{"formula": "Ba2InNbO6", "sg": "P4/mmm", "xc": "DFT-r2SCAN", "calculated direct band gap [eV]": 1.719}
{"formula": "tetragonal strontium bismuth tantalum oxide (Sr2BiTaO6)", "sg": "I4/m, tetragonal", "xc": "PBE0@PBE", "calculated direct band gap [eV]": 4.406}
{"formula": "monoclinic lead mercury sulfide (PbHg5S6)", "sg": "Pm, monoclinic", "xc": "PBE+D3(BJ)", "calculated direct band gap [eV]": 0.796}
{"formula": "monoclinic gallium aluminum nitride (Ga3AlN4)", "sg": "Cm, monoclinic", "case": "+3% (100) biaxial strain, out-of-plane dimension fixed", "xc": "HSE06@PBE", "calculated direct band gap [eV]": 2.931, "expt.": "Ga3AlN4 (alloy, P63mc): band gap = 3.95 eV (film, 106 nm, 300 K, spectroscopic ellipsometry)"}
{"formula": "HfSnO4", "sg": "Cmmm", "case": "+2.4% uniaxial strain along [001], other dimensions held", "xc": "GLLB-SC", "calculated direct band gap [eV]": 4.577}
{"formula": "Cd2TiSiO6", "sg": "Fm-3m", "xc": "DFT-HSE06", "calculated direct band gap [eV]": 2.202}
{"formula": "orthorhombic GeSiO4", "sg": "Cmmm, orthorhombic", "xc": "rSCAN", "calculated direct band gap [eV]": 3.765}
{"formula": "rhombohedral lanthanum yttrium aluminum oxide (LaYAl2O6)", "sg": "R32, rhombohedral", "xc": "DFT-PBE", "calculated direct band gap [eV]": 4.664}
{"formula": "monoclinic AlGaIn2S5O", "sg": "Cm, monoclinic", "xc": "HSE06@PBE", "calculated direct band gap [eV]": 1.597}
{"formula": "Na2O", "sg": "Fm-3m", "xc": "B3LYP", "calculated direct band gap [eV]": 3.709}
{"formula": "alpha-quartz SiO2", "sg": "P3221, trigonal", "case": "-1.5% (0001) biaxial strain", "xc": "GW (G₀W₀@PBE)", "calculated direct band gap [eV]": 9.110, "expt.": "unstrained SiO2 (P42/mnm): optical gap = 8.75 eV (single crystal, 290 K, optical absorption threshold)"}
{"formula": "tetragonal barium lead tin oxide (BaPbSn2O6)", "sg": "P4/mmm, tetragonal", "xc": "DFT-r2SCAN", "calculated direct band gap [eV]": 2.621}
{"formula": "baddeleyite-type HfO2", "case": "-2% (001) biaxial strain", "xc": "HSE06@PBE", "calculated direct band gap [eV]": 6.048, "expt.": "unstrained HfO2 (monoclinic, P21/c): smallest direct gap = 5.61 eV (powder, 300 K, diffuse reflectance)"}
{"formula": "cubic TiSiO4", "sg": "F-43m, cubic", "xc": "DFT-HSE06", "calculated direct band gap [eV]": 6.153}
{"formula": "orthorhombic AlPS4", "sg": "I222, orthorhombic", "case": "+1.6% (001) biaxial strain", "xc": "DFT-HSE06", "calculated direct band gap [eV]": 3.700}
{"formula": "rhombohedral zinc lanthanum titanium oxide (ZnLa2TiO6)", "sg": "R-3, rhombohedral", "xc": "r²SCAN0", "calculated direct band gap [eV]": 5.838, "expt.": "ZnLa2TiO6 (P21/c): band gap = 3.9 eV (powder, diffuse reflectance)"}
{"formula": "NaH2As3O9", "sg": "P-1", "xc": "r²SCAN+rVV10", "calculated direct band gap [eV]": 3.363}
{"formula": "Pb2LaTaO6", "sg": "R-3", "case": "on the lattice of Ba2LaTaO6", "xc": "HSE06@PBE", "calculated direct band gap [eV]": 4.186}
{"formula": "monoclinic MgSr2TeO6", "sg": "C2/m, monoclinic", "xc": "DFT-PBEsol", "calculated direct band gap [eV]": 2.661}
{"formula": "monoclinic hafnium platinum sulfide (HfPtS4)", "sg": "P2/m, monoclinic", "case": "-0.75% (100) biaxial strain", "xc": "HSE03", "calculated direct band gap [eV]": 1.648}
{"formula": "monoclinic Bi2Cd2S4IBr", "sg": "Cm, monoclinic", "case": "+3.6% (001) biaxial strain, out-of-plane dimension fixed", "xc": "HSE06@PBE", "calculated direct band gap [eV]": 2.354}
{"formula": "tetragonal lithium barium gallium phosphide (LiBaGaP2)", "sg": "I-4m2, tetragonal", "xc": "DFT-PBE", "calculated direct band gap [eV]": 0.541}
{"formula": "trigonal SnHfS2Se2", "sg": "P3m1, trigonal", "case": "4 GPa", "xc": "PBE+D3(BJ)", "calculated direct band gap [eV]": 1.206}
{"formula": "trigonal strontium cadmium arsenide (SrCd2As2)", "sg": "P-3m1, trigonal", "xc": "DFT-HSE06", "calculated direct band gap [eV]": 1.010}
{"formula": "tetragonal lithium calcium antimonide (LiCaSb)", "sg": "P4/nmm, tetragonal", "case": "+3% (001) biaxial strain, out-of-plane dimension fixed", "xc": "GW (G₀W₀@PBE)", "calculated direct band gap [eV]": 1.871}
{"formula": "monoclinic PdFeAs2Se2", "sg": "P21, monoclinic", "case": "10 GPa", "xc": "PBE0", "calculated direct band gap [eV]": 2.081}
{"formula": "monoclinic Mo3WSe3S3Te2", "sg": "Pm, monoclinic", "xc": "GW (G₀W₀@PBE)", "calculated direct band gap [eV]": 1.067}
{"formula": "SnBi2Te4", "sg": "R-3m", "xc": "r²SCAN+rVV10", "calculated direct band gap [eV]": 0.565}
{"formula": "vacancy-ordered double perovskite Rb2TeCl6", "xc": "PBE0@PBE", "calculated direct band gap [eV]": 4.343}
{"formula": "trigonal ZrHfS3Se", "sg": "P3m1, trigonal", "case": "uniaxial strain ∥ [0001]: +2%", "xc": "DFT (LDA)", "calculated direct band gap [eV]": 1.133}
{"formula": "monoclinic BiTl2SbTe4", "sg": "C2/m, monoclinic", "xc": "DFT-r2SCAN", "calculated direct band gap [eV]": 0.468}
{"formula": "hexagonal MoWSe2Te2", "sg": "P-6m2, hexagonal", "xc": "DFT (LDA)", "calculated direct band gap [eV]": 0.608}